Computed values

Crystal, Space group, Case, Functional, Result, observed
triclinic C₂₂H₃₂Se₄, P1̄, -, rVV10, lowest ω_opt(Γ) (< 0 if imaginary) 34.23 cm^-1, -
TaMoCo4Al2, P4/mmm, +1.5% biaxial strain in the (001) plane, r²SCAN, electronic DOS in a window of about ±0.2 eV centered on the Fermi energy 0.304 states/eV per atom; spin polarization near E_F 94.19 %; maximum site-projected spin moment 1.253 Bohr magnetons, -
RbHg2InTe4, I222, -, PBEsol, bulk modulus B 15 GPa, -
monoclinic Sn₂PN₃, P2₁, -, PBEsol, V/N 13.6 A^3/atom, -
FeS6F2, P-1, spins ferromagnetic, MS0, magnetic moment 0.44 μ_B/atom, -
Pb2HgSeTe2, I4/mmm, -, HSE06, electronic DOS in a window of about ±0.2 eV centered on the Fermi energy 0.109 states/eV per atom, -
rhombohedral Sr₂AuO₂I, R3̄m, -, PBEsol, crystal density 6.063 g/cm3; ⟨d_NN⟩ 2.378 Å; cell parameter a 4.095 Å; lattice parameter c 30.05 Å; average distance from the Au site to its 2 nearest neighbors 1.997 Å, -
orthorhombic VPt₃, Pmmn, -, r²SCAN, V/N 14.6 A^3/atom, VPt3 (Pm-3m): volume = 14.59 Å³/atom (diffraction)
triclinic C₂H₂BClF₃N, P1̄, pressure: 1 GPa, LDA, theoretical smallest valence-to-conduction band gap at the same k-point 4.353 eV, -
trigonal In₃Se₂S, P3m1, -, MACE-MPA-0+D3(BJ) (machine-learned potential), bulk modulus B 28 GPa, -
SrCaAu2Al2, P-3m1, -, PET-OMat-S (machine-learned potential), "second-order elastic constant C44 24.04 GPa; ν_H 0.337; speed of sound (longitudinal, polycrystalline) 3.106 km/s; S-wave velocity of the polycrystalline material 1.542 km/s; Debye characteristic temperature from elastic data 177.7 K", -
rhombohedral Zr₂Ti₅C₃N₄, R3m, (0001) in-plane biaxial strain of -1.2%, r²SCAN, cell parameter a 3.074 Å; lattice parameter c 53.49 Å; crystal density 5.849 g/cm3; ⟨d_NN⟩ 2.157 Å; minimum distance from Zr to its nearest neighbors 2.240 Å; maximum first-shell Zr–neighbour separation r_max 2.304 Å, -